Simulation summary

PBEsol run on In3 O6 Sc1 (#146), +3% biaxial strain in the (0001) plane, other dimensions held finished: calculated minimum vertical band gap = 1.857 eV
AM05 run on chalcopyrite MgSiAs2 (I-42d) finished: calculated electronic band gap = 1.15 eV [lab value: band gap = 1.83 eV]
r2SCAN run on Hf3 Se8 Zr1, ultrathin sheet, +2.25% biaxial strain in its plane finished: electron affinity χ = 4.95 eV
SevenNet-0 (machine-learned potential) run on vacancy-ordered double perovskite Rb2TiCl6 (Fm-3m) finished: polycrystalline longitudinal sound velocity = 2.340 km/s, S-wave velocity of the polycrystalline material = 1.135 km/s, θ_D from elastic constants = 122.4 K